- rocksalt yttrium monosulfide, under uniaxial strain of -1% in the [110] direction: GGA-PBEsol calculated band gap 0.0 eV [measured: unstrained YS (Fm-3m): band gap = 0 eV (a metal, no gap)]
- NaCs₃I₄ (Pm3̄m, No. 221): DFT-LDA hole mass (harmonic mean over directions) 0.886 m_e, shear modulus (Hill average) 5.43 GPa, Young's modulus (Hill average) 14.42 GPa, highest zone-centre vibration of the computed cell 89.67 cm⁻¹, Poisson's ratio (Hill average) 0.327, longitudinal speed of sound in a polycrystal 2.308 km/s
- chalcopyrite lithium gallium selenide: GGA-PBEsol static dielectric constant 9
- Ru₂TaTi (P4/mmm, No. 123): r2SCAN meta-GGA formation energy -0.6 eV per atom
- B₃PN₂ (Imm2, No. 44): GGA-PBEsol (remark: doubtful) hole mass (harmonic mean over directions) 0.319 m_e
- theta-CuAl₂: GGA-PBEsol density of states within about 0.4 eV of the Fermi level 0.335 states/eV per atom, shear modulus (Hill average) 43.43 GPa, Young's modulus (Hill average) 115.0 GPa, elastic constant C11 182.5 GPa, elastic constant C12 77.27 GPa, elastic constant C13 66.07 GPa [measured: shear modulus = 41.4 GPa (4.2 K, ultrasonic pulse-echo), Young's modulus = 110 GPa]
- bcc barium: PET-MAD-S 1.6 (machine-learned potential) volume 63 Å³ per atom [measured: volume = 62.50 Å³/atom (5 K, diffraction)]
- W₂Ta (I4/mmm, No. 139): DFT-LDA density of states within about 0.2 eV of the Fermi level 0.367 states/eV per atom, mean Fermi velocity 8.347 10⁵ m/s